DFT results

TiGe2O6 (C222) by GGA-PBEsol => volume per atom 17.7 Å3/atom
Mo$_6$PtNi (P4/mmm) by SevenNet-0 (machine-learned potential) (remark: doubtful: it relaxed to a cell whose proportions differ from the given one's by over 8%) => formation enthalpy -0.10 eV per atom
double perovskite Ba2NiMoO6 (Fm-3m) by GGA-PBEsol => highest spin magnetic moment among all atomic sites 1.578 μB; vs observed: ordered moment 2.04 μB (for Ni, by neutron diffraction, on a powder)
rocksalt tin monosulfide (Fm$\bar{3}$m), 2 GPa by DFT-LDA => volume per atom 22.4 Å3/atom; vs observed: SnS (Fm-3m) at ambient pressure: volume 24.39 Å³/atom (diffraction)
MnFe$_2$Ni$_9$ (P4/mmm), ε$_{biax}$ = -1% in the (001) plane by GGA-PBE => magnetization M 1.19 μB per atom
1T-TiSe2 (P-3m1), -1.2% biaxial strain in the (0001) plane by PBE+D3(BJ) => density of states within about 0.2 eV of the Fermi energy 0.324 states/eV per atom, average Fermi velocity 4.424 10⁵ m/s, total energy per atom referenced to zero strain 2.830 meV atom⁻¹, ⟨σ$_∥$⟩ (tension positive) -1.646 GPa
Sc2AlGaSiO8 (Cm) by GGA-PBEsol => formation enthalpy -2.85 eV per atom
WTaTe4 (P-6m2), +3% biaxial strain in the (0001) plane by rev-vdW-DF2 => unit-cell edge length a 3.713 angstrom, unit cell dimension c 13.71 angstrom, density 8.880 g/cc, mean NN distance 2.790 angstrom, shortest W–X distance (X in the first shell) 2.771 angstrom, longest W–X distance (X = first-shell neighbor) 2.771 angstrom
θ-CuGa$_2$, ε$_{biax}$ = +4.5% in the (001) plane by PET-OMat-S (machine-learned potential) => volume per atom 16.6 Å3/atom; vs observed: unstrained CuGa2 (P4/mmm): volume 15.59 Å³/atom (diffraction)
L10 NiZn (P4/mmm) by GGA-PBE (remark: without LO-TO splitting) => highest phonon wavenumber at q = 0 (without LO–TO splitting) 249 cm⁻¹
Ta$_2$WMoS$_8$ (Cm) by PBE+D3(BJ) => formation enthalpy -1.08 eV per atom
Na$_4$B$_2$O$_5$ (C2/c) by GGA-PBE => unit-cell edge length a 10.70 angstrom, lattice parameter b 8.069 angstrom, unit cell dimension c 6.410 angstrom, density 2.474 g/cc, mean NN distance 1.737 angstrom, angle between the a and c axes of the conventional cell 110.0 °; vs observed: a = 10.618, b = 8.015, c = 6.287 Å (on the paper's own axes)